Simulation summary

Task: estimate the BLYP result for an isolated sheet of Pt1 S4 Sn1 (uniaxial strain ε<sub>xx</sub> = +1%, x ∥ shortest lattice vector).
Answer: electron effective mass m* 0.59 m_e

Q: What does EAM (force field) give for C15 ZrW<sub>2</sub>?
A: The mean atomic volume is 18.5 Å3/atom.
Measurements on ZrW2 (Fd-3m) find a volume of 18.36 Å³/atom (diffraction).

Task: estimate the PET-OMat-S (machine-learned potential) result for Hg1 Na2 O2 (I4/mmm) (+2.4% (001) biaxial strain).
Answer: mean atomic volume 16.8 Å3/atom
Experimentally, unstrained Hg1 Na2 O2 (I4/mmm) has a volume of 15.58 Å³/atom (diffraction).

Task: estimate the DFT-PBE result for Al1 C1 Hf1 W1 (R3m).
Answer: formation energy from the elements -0.33 eV per atom

Q: What does WC give for NbCrSi (P-62m)?
A: The mean atomic volume is 13.8 Å3/atom.

Task: estimate the DFT-PBE result for Ca1 Mn1 Se2 (I4<sub>1</sub>/amd).
Answer: ρ<sub>calc</sub> 4.553 g/cm^3, mean NN distance 2.795 angstrom, a 8.038 angstrom, cell parameter along the c axis 11.42 angstrom and avg. NN distance at the Se site (6 neighbors) 2.850 angstrom

Q: What does DFT-PBE give for Ge1 Si1 Ti1 (C2/c) (-0.8% (001) biaxial strain)?
A: The calculated band gap is 0.00 eV.

Task: estimate the DFT-PBEsol result for RuWNiAl (F-43m) (remark: doubtful: the cell is unstable against strain in DFT).
Answer: elastic constant C<sub>11</sub> 180.5 GPa, elastic constant C<sub>12</sub> 278.4 GPa and elastic constant C<sub>44</sub> 139.8 GPa